Calculated properties

## MgNiCr4O8 (F-43m), +1.2% biaxial strain in the (111) plane
PET-OMat-S (machine-learned potential) results
ΔE vs. the undeformed cell: 3.032 meV atom⁻¹
mean in-plane stress (negative in compression): 3.649 GPa

## Ba2ZrHfO6 (P4/mmm)
SevenNet-l3i5 (machine-learned potential) results
V/N: 15.1 A^3/atom

## ZrO2 (Pca21)
PBEsol results
V/N: 11.2 A^3/atom
experimental value: volume = 11.28 Å³/atom (diffraction)

## SrHfNi2Sb2 (R3m), +2% uniaxial strain along [1-100], other dimensions held
SevenNet-0 (machine-learned potential) results
ΔE vs. the undeformed cell: 3.327 meV atom⁻¹
σ_uniaxial (tensile > 0): 2.233 GPa